Q: What does DFT-PBE give for CrFeAs2 (space group P-3m1) (+0.5% biaxial strain in the (0001) plane)?
A: The net magnetization is 0.6 Bohr magnetons per atom.

Task: estimate the GW (G0W0 from PBEsol) result for MgTe (space group Fm-3m) (-1% uniaxial strain along [111]).
Answer: calculated band gap Eg 1.1 eV
When unstrained MgTe (phase not stated) is measured, the band gap is 3.49 eV.

Task: estimate the DFT-PBEsol result for MnP-type PdSi (space group Pnma) (+1.5% biaxial strain in the (010) plane).
Answer: a-axis lattice constant 5.627 Å, unit-cell edge length b 3.358 Å, lattice parameter c 6.179 Å, volumetric mass density 7.653 g/cc, avg. NN distance rNN 2.444 Å and distance from palladium to the closest atom in its first coordination shell 2.444 Å
As measured, PdSi (Pnma) has a = 5.65, b = 3.4, c = 6.15 Å (powder, X-ray diffraction, on the paper's own axes). As measured, unstrained PdSi (Pnma) has a density of 7.69 g/cm³.

Task: estimate the DFT-r2SCAN result for Cu2ZrP2 (space group P-3m1, trigonal).
Answer: density of states N(E) averaged over approximately EF ± 0.2 eV 0.118 states/eV per atom

Q: What does DFT-PBE give for CoNi2Cu (space group P2/m)?
A: The net magnetization is 0.7 Bohr magnetons per atom.

Q: What does DFT-PBEsol give for HfTiN2O (space group Cm) (remark: doubtful)?
A: The conduction-band effective mass is 1.49 mₑ.

Task: estimate the DFT-PBEsol result for GaCdInO4 (space group R3m, rhombohedral) (P = 7.5 GPa) (remark: doubtful).
Answer: mh* (harmonic average over directions) 1.083 mₑ

Q: What does MACE-MPA-0 (machine-learned potential) give for Mn2PtGa (space group Pmmm)?
A: The mean atomic volume is 14 Å³/atom.

Task: estimate the PET-OMAD-S+D3(BJ) (machine-learned potential) result for ScIn4Al3N8 (space group Pm).
Answer: lowest ω_opt(Γ) (< 0 if imaginary) 65.44 1/cm

Q: What does DFT-PBEsol give for SrHfCu10 (space group P6/mmm, hexagonal) (+1.5% biaxial strain in (10-10), no Poisson relaxation)?
A: The elastic strain energy is 3.880 meV per atom.

Q: What does PBEsol+U give for a 2D sheet of CdMnCl4 (in-plane strain: +3.6%, biaxial)?
A: The net magnetization is 0.8 Bohr magnetons per atom.

Task: estimate the TPSS result for SrMg2N2 (space group P4mm) (-1% uniaxial strain along [100]).
Answer: calculated band gap Eg 1.3 eV

Task: estimate the DFT-PBE result for tetragonal BaO2 (under biaxial strain of +1% in the (110) plane).
Answer: a-axis lattice constant 3.842 Å, lattice parameter c 6.992 Å, volumetric mass density 5.450 g/cc, avg. NN distance rNN 1.916 Å, distance from barium to the closest atom in its first coordination shell 2.745 Å and longest Ba–neighbour distance in the first coordination sphere 2.839 Å
As measured, unstrained BaO2 (tetragonal CaC2 type, I4/mmm) has a = 3.815, c = 6.851 Å (298 K). As measured, unstrained BaO2 (tetragonal, I4/mmm) has a density of 5.43 g/cm³.

Q: What does DFT-PBEsol give for Pt5InP (space group P4/mmm, tetragonal) (under biaxial strain of +0.75% in the (001) plane)?
A: The mean atomic volume is 16 Å³/atom.

Task: estimate the DFT-PBE result for a sheet of Bi2Sc2SeS3Te2.
Answer: avg. NN distance rNN 2.697 Å, thickness excluding van der Waals radii 6.719 Å, a-axis lattice constant 4.073 Å, unit-cell edge length b 7.151 Å and mean distance d_avg of the 3 nearest atoms from the Sc site 2.572 Å

Q: What does r²SCAN+rVV10+SOC give for LaSc2N3 (space group P-3m1)?
A: The mean atomic volume is 13 Å³/atom.

Q: What does DFT-PBEsol give for LaScAl2O6 (space group R32, rhombohedral) (remark: without LO-TO splitting)?
A: The ω_max(Γ) is 761 1/cm.

Q: What does DFT-PBEsol give for TaVO5 (space group Pm) (at 6 GPa)?
A: The calculated band gap Eg is 0.8 eV.

Q: What does DFT-PBEsol give for Hf3Ti2N5 (space group R-3m, rhombohedral) (+2% strain applied along the [0001] axis)?
A: The a-axis lattice constant is 3.098 Å, the lattice parameter c is 38.48 Å, the volumetric mass density is 10.92 g/cc, the avg. NN distance rNN is 2.187 Å, the distance from nitrogen to the closest atom in its first coordination shell is 2.159 Å and the longest N–neighbour distance in the first coordination sphere is 2.246 Å.

Task: estimate the PET-OMat-S (machine-learned potential) result for CdZnSe2 (space group R3m, rhombohedral).
Answer: relative total energy (P-4m2 phase taken as zero) 10.86 meV per atom

Q: What does DFT-PBEsol give for SiSe2 (space group P3_121, trigonal) (under biaxial strain of +0.5% in the (0001) plane)?
A: The out-of-plane strain normal to (0001) is -0.099 %.

Task: estimate the DFT-PBE result for NiSi2 (space group Fm-3m).
Answer: density of states N(E) averaged over approximately EF ± 0.2 eV 0.304 states/eV per atom, avg. Fermi velocity vF 6.816 10⁵ m/s, direction-averaged ωp 5.653 eV and product of resistivity and electron mean free path, averaged over directions 12.54 10⁻¹⁶ Ω m²
In the lab, it shows a plasma energy of 4.6 eV.

Q: What does DFT-PBE give for beta-FeB (+2.4% biaxial strain in (001), no Poisson relaxation)?
A: The density of states N(E) averaged over approximately EF ± 0.2 eV is 0.839 states/eV per atom, the spin polarization near the Fermi level is -64.66 %, the maximum site-projected spin moment is 1.304 Bohr magnetons and the ⟨σ∥⟩ (tension positive) is 13.98 GPa.
Measurements on unstrained FeB (Pnma) find an ordered moment of 1.1 μB (for Fe, 4 K, magnetisation).

Task: estimate the PBE+U result for Na2MnSnO4 (space group Pmn2_1, orthorhombic).
Answer: mean atomic volume 16 Å³/atom